Calculated properties

formula; symmetry; case; theory; remark; highest optical phonon frequency at Γ [cm-1]; observed
orthorhombic Zr2Sr2O3Se3; Pmmm; -; SevenNet-0 (machine-learned potential); without LO-TO splitting; 804; -
InVCGe; R3m; -; PET-OMat-S (machine-learned potential); without LO-TO splitting; 777; -
cubic Sc2AgAu; Fm-3m; -; PBE; without LO-TO splitting; 205; -
orthorhombic VNbTi2Si4; Pmmm; -; PBE; without LO-TO splitting; 407; -
WMo2; P-3m1; +2.4% biaxial strain in the (0001) plane; PET-OMat-S (machine-learned potential); without LO-TO splitting; 213; -
rhombohedral GaCuSTe; R3m; +1% [0001] uniaxial strain; PET-MAD-S 1.6 (machine-learned potential); without LO-TO splitting; 376; -
CaSn2CdO4; Pm; -; MACE-MPA-0 (machine-learned potential); without LO-TO splitting; 514; -
CdSnS2; R3m; +1.5% uniaxial strain along [1-100], other dimensions held; PBE+D3(BJ); without LO-TO splitting; 298; -
wurtzite InN; P63mc; -3.6% biaxial strain in the (11-20) plane, other dimensions held; MACE-MPA-0 (machine-learned potential); without LO-TO splitting; 596; InN (F-43m): highest zone-centre phonon = 457 cm⁻¹ (film, Raman scattering)
trigonal Sn2GeSe6; P-31m; +2.4% (0001) biaxial strain, out-of-plane dimension fixed; MACE-MPA-0+D3(BJ) (machine-learned potential); without LO-TO splitting; 201; -
SnGeSi2O8; Cmm2; -; rigid-ion Morse (force field); without LO-TO splitting; 985; -
rhombohedral antimony telluride (Sb2Te3); R-3m; -; PBE+D4; without LO-TO splitting; 167; highest zone-centre phonon = 166.4 cm⁻¹ (Raman)
1T-platinum ditelluride; -; -; rev-vdW-DF2; without LO-TO splitting; 165; -
HfSi4Ge5; I-4m2; -; PBE; without LO-TO splitting; 379; -
zinc-blende InAs; F-43m; +3% biaxial strain in the (110) plane, other dimensions held; AM05; without LO-TO splitting; 200; unstrained InAs (F-43m): highest zone-centre phonon = 217 cm⁻¹ (at room temperature, by Raman scattering)
Co2OS; P-6m2; at 10 GPa; r2SCAN; without LO-TO splitting; 446; -
tetragonal ordered Hf0.8Ti0.2N; I4/mmm; -; PET-MAD-S 1.6 (machine-learned potential); without LO-TO splitting; 613; -
trigonal titanium dioxide (TiO2); P3221; (0001) in-plane biaxial strain of +0.8%; Buckingham (force field); without LO-TO splitting; 917; unstrained TiO2 (rutile, P42/mnm): highest zone-centre phonon = 826 cm⁻¹ (Raman-active B2g mode)
trigonal ordered ZnSe0.5Te0.5; P3m1; under 2 GPa pressure; Stillinger-Weber (force field); without LO-TO splitting; 322; -
hexagonal NiRu5; P-6m2; -; SevenNet-0 (machine-learned potential); without LO-TO splitting; 310; -
monoclinic Ga3AlSc2N6; P2/m; -; PBEsol; without LO-TO splitting; 708; -
tetragonal CuZrSi2; P4/nmm; (001) in-plane biaxial strain of -2%; PBE; without LO-TO splitting; 362; -
Si2GeSn; P-4m2; +2% biaxial strain in the (001) plane; PET-MAD-S 1.6 (machine-learned potential); without LO-TO splitting; 365; -
orthorhombic Mg6SeTe5; Cmmm; (001) in-plane biaxial strain of +1.6%; MACE-MPA-0 (machine-learned potential); without LO-TO splitting; 180; -
Ga2AlAsSb2; P3m1; -; r2SCAN; without LO-TO splitting; 324; -
PtMoS4; Imma; -; PET-MAD-S 1.6 (machine-learned potential); without LO-TO splitting; 370; -
rhombohedral ordered Cd0.5Zn0.5S; R3m; -; PET-OMat-S (machine-learned potential); without LO-TO splitting; 309; -
Hg4SSe2Te; Cm; -; PET-OMat-S (machine-learned potential); without LO-TO splitting; 327; -
rhombohedral Ag5AuCl6; R3; -; PET-OMat-S (machine-learned potential); without LO-TO splitting; 242; -
trigonal ordered Mg0.25Zn0.75O; P3m1; -; PBE; without LO-TO splitting; 571; -
defect chalcopyrite cadmium gallium telluride; -; -; PBEsol; without LO-TO splitting; 215; highest zone-centre phonon = 234 cm⁻¹ (Raman scattering)
hexagonal MoZrN2; P-6m2; -; r2SCAN; without LO-TO splitting; 610; -